Computed values

V3BO6 (space group #62) was studied in r2SCAN+U, where its hole eff. mass (b direction) equals 3.3 m0, its hole effective mass along the a axis equals 3.6 m0 and its effective mass of holes in the c direction equals 8.7 m0.

Within r2SCAN, NaIO2F2 (space group Cmcm) is found to have an effective mass of holes in the c direction of 1.1 m0 and a hole effective mass along the a axis of 12 m0.

Within r2SCAN+rVV10, NaSnSbBr6 (space group #102) is found to have a closest Sb–Br contact distance of 2.80 Å, a closest Na–Br contact distance of 2.92 Å and a closest Sn–Br contact distance of 2.94 Å.

lithiophorite (LiMn3Al2O6(OH)6) was studied in r2SCAN+U+rVV10, where its b-axis electron effective mass equals 1.7 m0 and its effective mass of electrons along the crystallographic a axis equals 2.7 m0.

niccolite (NiAs) was studied in r2SCAN, where its resistivity–mean free path product along the worst axis equals 8.87 ×10⁻¹⁶ Ω m².

Within r2SCAN, Sr2Ag3InAl4 (space group #115) is found to have a reflectivity at 450 nm of 47 %, a reflectivity at 550 nm of 63 %, a reflectivity at 633 nm of 64 % and a reflectivity at 650 nm of 63 %.

Within r2SCAN, La2Rh3InAs4 (space group #115) is found to have an average volume per atom of 20 A^3/atom.

Within r2SCAN, BaAlF5 (space group #15) is found to have an average volume per atom of 14 A^3/atom. As measured, BaAlF5 (P212121) has a volume of 13.55 Å³/atom (diffraction).

LiSrIBr2 (space group P21/m) was studied in r2SCAN+rVV10, where its closest Li–Br contact distance equals 2.53 Å, its closest Sr–Br contact distance equals 3.10 Å and its closest Sr–I contact distance equals 3.30 Å.

Within r2SCAN, CaMg2As2 (space group #164) is found to have an absolute value of the nuclear quadrupole coupling constant of magnesium of 1.26 MHz, a highest Mg NQR frequency of 0.378 MHz, a main component Vzz of the EFG tensor at As of 0.97 ×10²¹ V/m², an asymmetry parameter of the electric field gradient at As of 0.00, an absolute value of the nuclear quadrupole coupling constant of arsenic of 7.33 MHz and a highest As NQR frequency of 3.67 MHz.

MnFeSn4 (space group I4/mcm) was studied in r2SCAN, where its electronic density of states at the Fermi level N(EF) equals 0.27 per eV per atom.

La3MnGaS7 (space group #173) was studied in r2SCAN, where its electron band mass equals 4.90 m0.

Ba3Bi2Se6 (space group C2/m) was studied in r2SCAN+rVV10, where its E_above_hull equals 50 meV atom⁻¹, its energy of cohesion equals 4.03 eV/atom, its mass per unit volume equals 5.99 g/cm³ and its DFT+SOC formation energy equals -1.433 eV/atom.

Ba3SnN (space group #194) was studied in r2SCAN+rVV10, where its optical dielectric constant (real part, 633 nm) equals 6.4 and its imaginary part of the relative permittivity at 633 nm equals 8.7.

BaZnMn2F8 (space group #10) was studied in HSE06, where its computed direct band gap equals 4.94 eV.

Hf6Sn2Si (space group P-62m) was studied in r2SCAN, where its reflectivity at 450 nm equals 41 %, its reflectivity at 550 nm equals 57 %, its reflectivity at 633 nm equals 55 % and its reflectivity at 650 nm equals 54 %.

Ag5Au12Al2 (space group #71) was studied in r2SCAN, where its imaginary part of the interband dielectric function at 3 eV equals 6.5 and its imaginary part of the interband dielectric function at 5 eV equals 4.3.

K2Cd2(SO4)3 (space group P212121) was studied in r2SCAN, where its electron density-of-states effective mass equals 0.56 m0, its effective conduction band density of states (300 K) equals 1.1e+19 cm⁻³, its energy separation between the two lowest conduction bands equals 0.87 eV, its effective mass (holes) equals 13 m0, its hole density-of-states effective mass equals 11 m0 and its Nv at 300 K equals 8.8e+20 cm⁻³.

Within r2SCAN, Mg5In3 (space group #65) is found to have a reflectivity at 450 nm of 84 %, a reflectivity at 550 nm of 85 %, a reflectivity at 633 nm of 84 % and a reflectivity at 650 nm of 83 %.

Within r2SCAN+rVV10, C9H7N3OS (space group P-1) is found to have a bulk modulus K of 13 GPa.

Ba6IrIn2 (space group #14) was studied in r2SCAN, where its mean atoms-in-molecules (AIM) charge on Ba equals 0.98 e, its mean atoms-in-molecules (AIM) charge on Ir equals -1.88 e and its mean atoms-in-molecules (AIM) charge on In equals -1.87 e.

TlBaVSe4 (space group #11) was studied in r2SCAN+rVV10, where its E_above_hull equals 0.0 meV atom⁻¹, its energy of cohesion equals 4.09 eV/atom, its mass per unit volume equals 5.60 g/cm³ and its DFT+SOC formation energy equals -1.168 eV/atom.

Within r2SCAN, MgRhSi (space group #129) is found to have a plasma frequency of 4.87 eV, a Fermi velocity vF (rms) of 6.02 ×10⁵ m/s, a resistivity–mean free path product (ρλ) of 13.5 ×10⁻¹⁶ Ω m², a minimum plasma energy ħω_p of 4.72 eV, a largest principal value of ωp of 4.94 eV and a ρ0λ along the best axis of 13.1 ×10⁻¹⁶ Ω m².

La2Rh4Ge3Sb (space group #115) was studied in r2SCAN, where its number of 5d electrons per lanthanum atom in filled states equals 2.1, its occupied La 5d band center relative to the Fermi level equals -2.70 eV, its number of 4f electrons per lanthanum atom in filled states equals 0.2, its occupied La 4f band center relative to the Fermi level equals -1.91 eV, its number of 4d electrons per rhodium atom in filled states equals 8.4 and its occupied Rh 4d band center relative to the Fermi level equals -2.79 eV.